DFT results

Formula	Symmetry	lab value	Theory	Atomic volume [Å3/atom]
Zr3GeO8	I-42m	volume = 10.91 Å³/atom (diffraction)	HSE	11